Experiment gives ZnS (F-43m) an electronic permittivity of 5.13 and a refractive index of 2.35 (sphalerite, at 589 nm). Experiment gives ZnS (wurtzite, P63mc) a size of the birefringence of 0.02.
Task: estimate the GGA-PBEsol result for sphalerite (zinc sulfide).
Answer: ε_∞ (isotropic average) 6.095, isotropically averaged refractive index n(λ → ∞) 2.469 and optical birefringence (extraordinary minus ordinary) 0.000